First-principles data

Crystal & Symmetry & System & Functional & Remark & Result & measured \\
\hline
As1 Ni1 Rh1 & P4/nmm, No. 129 & (100)-oriented surface, t_film = 5.3 Å & DFT-PBEsol & doubtful & N(E) within ~0.2 eV of EF 0.654 states/eV per atom & - \\
full-Heusler LiPd₂Ge & - & (110)-oriented surface, t_film = 6.4 Å & DFT-PBEsol & - & N(E) within ~0.2 eV of EF 0.454 states/eV per atom & - \\
Sc4AlN5 & C2/m & - & DFT-PBE & - & formation enthalpy -1.7 eV per atom & - \\
silver bifluoride (AgHF₂) & R3̄m, No. 166 & (112̄0)-oriented surface, t_film = 5.6 Å & HSE03 & - & calculated electronic band gap 3.7 eV & - \\
Au1 Cu2 Sn3 & C2/m, No. 12 & (110)-oriented surface, t_film = 12.4 Å & DFT (LDA) & - & N(E) within ~0.2 eV of EF 0.420 states/eV per atom & - \\
In1 Pt1 Y1 & P31m, No. 157 & neutral platinum-site vacancy (next to 6 In and 3 Y), relative to the pure elements, supercell of 27 atoms & DFT-r2SCAN & - & energy of formation 2.0 eV & - \\
Mo1 Se4 W1 & P6̄m2, No. 187 & - & r2SCAN+D3(BJ) & - & calculated widest band gap in the vicinity of the Fermi level 1.016 eV; calculated electronic gap between occupied and empty levels 1.016 eV & Mo0.5W0.5Se2 (monolayer, P63/mmc): optical gap 1.65 eV (monolayer, 12 K, photoluminescence) \\
TiNb2Mo4 & Cm & Hf substituting for Nb (14-fold site), 1 in 8 & DFT-PBEsol & - & ΔE_sub 0.3 eV & - \\
Mg1 O6 Zn5 & P31m, No. 157 & - & DFT-PBE & - & hole effective mass (harmonic mean over directions) 0.590 m₀; enthalpy of mixing ΔH_mix from the P63mc end members ZnO and MgO -4.083 meV atom⁻¹ & - \\
Ag3 Co7 Rh2 & P3m1, No. 156 & - & DFT-PBE & doubtful: it includes the strain energy of another functional's geometry & formation enthalpy 0.2 eV per atom & - \\
Nb1 S1 Se1 & P6₃mc, No. 186 & 2D sheet, 1 monolayer & DFT-PBE & - & N(E) within ~0.2 eV of EF 0.906 states/eV per atom & - \\
cubic LaAlO3 & Pm-3m & - & DFT-PBE & - & volume 11 Å³/atom & volume 11.08 Å³/atom (diffraction) \\
In1 N2 Sc1 & I4₁/amd, No. 141 & (001)-oriented surface, t_film = 9.1 Å & DFT-PBEsol & - & surface formation energy 1.1 J/m2 & - \\
Se1 Te1 W1 & Pm, No. 6 & - & DFT-HSE06 & - & calculated widest band gap in the vicinity of the Fermi level 1.234 eV; calculated electronic gap between occupied and empty levels 1.234 eV & - \\
Br5 Cs2 I1 Pb1 Sn1 & Pmmm, No. 47 & - & revPBE+D3(BJ) & - & volume 42 Å³/atom & - \\
iridium(III) bromide (IrBr₃) & C2/m, No. 12 & - & HSE06@PBE & - & calculated electronic band gap 2.7 eV & - \\